RuMo2Ti2 in I4/mmm, no. 139; PBEsol; near-Fermi-level density of states (DOS, window half-width ≈ 0.2 eV): 0.481 states/eV per atom; G_VRH: 110.7 GPa; VRH Young's modulus: 284.7 GPa; elastic stiffness c11: 429.9 GPa; elastic stiffness c12: 113.7 GPa; elastic stiffness c13: 128.3 GPa
Cu7Co in Fmmm, no. 69; MACE-MPA-0 (machine-learned potential); ΔEf: 0.08 eV/atom
molybdenum monophosphide (MoP) in I4_1md, no. 109; PBEsol (remark: without LO-TO splitting); highest-frequency Γ mode without LO–TO splitting: 439 1/cm [measured: MoP (P-6m2): highest zone-centre phonon = 409 cm⁻¹ (single crystal, Raman at room temperature)]
SnGa2ZnN4 in I-4, no. 82; PBEsol; ΔEf: -0.31 eV/atom